## indium(III) antimonide, (110) film, about 12 Å thick, with As for the outermost Sb
HSE06@PBE results
computed smallest direct gap: 0.873 eV

## rock-salt PbTe in Fm-3m, (001) surface, 12.9 Å film
DFT-LDA results
computed smallest direct gap: 1.032 eV
measured: bulk PbTe (rocksalt, Fm-3m): smallest direct gap 0.32 eV (300 K)

## Zr2IrAuSn2 in R3m, (11-20) surface, 4.5 Å film
HSE06 hybrid DFT results
remark: doubtful: the step to a band edge, which was taken from another method's bands, may not hold here
computed smallest direct gap: 0.581 eV

## ordered In0.5Ga0.5P(100) in Pmn21, 8.0 Å film
HSE06@PBE results
computed smallest direct gap: 2.038 eV
measured: bulk In0.5Ga0.5P (alloy, F-43m): band gap 1.98 eV

## MgS2(11-20) in R-3m, 4.0 Å film
r²SCAN+D4 results
computed smallest direct gap: 2.287 eV

## Al2AsSb in R3m, (11-20) surface, 8.5 Å film
DFT (PBEsol) results
computed smallest direct gap: 1.271 eV

## Pb5Se4Te in C2/m, (100) surface, 12.6 Å film
r2SCAN meta-GGA results
computed smallest direct gap: 0.867 eV

## monoclinic GaAlO3(100), 17.5 Å film
HSE06@PBE results
computed smallest direct gap: 5.020 eV
measured: GaAlO3 (alloy, R-3c): band gap 6.45 eV (film, XPS energy-loss onset)

## ordered InTe0.5Se0.5 in R3m, sheet, 1 layer
PBE0@PBE results
computed smallest direct gap: 2.487 eV

## ordered Ga0.8Al0.2P, (100) film, about 9 Å thick ({310} on the underlying cubic axes), with In for the outermost Ga
RPBE+D3+SOC results
computed smallest direct gap: 1.418 eV

## zinc-blende Si0.5Ge0.5(110), 7.9 Å film, hydrogen-capped
GLLB-SC results
computed smallest direct gap: 1.970 eV

## orthorhombic germanium monoselenide, sheet, 3 layers
HSE06 hybrid DFT results
computed smallest direct gap: 1.471 eV
measured: GeSe (Pnma): smallest direct gap 1.52 eV (nanostructure, 4 layers, diffuse reflectance)

## TiO2 in P6222, (10-11) surface, 3.9 Å film
DFT (PBE) results
computed smallest direct gap: 2.585 eV
measured: bulk TiO2 (anatase, I41/amd): smallest direct gap 3.5 eV

## o-hafnium dioxide(010) in Pca21, 15.1 Å film
HSE06@PBE results
computed smallest direct gap: 5.359 eV
measured: bulk HfO2 (monoclinic, P21/c): smallest direct gap 5.61 eV (powder, 300 K, diffuse reflectance)

## Cd2SnO4 in Pbam
DFT (PBE) results
computed smallest direct gap: 0.322 eV

## AlTaO4 in Pbcn, (010) surface, 16.9 Å film
DFT (PBE) results
computed smallest direct gap: 3.359 eV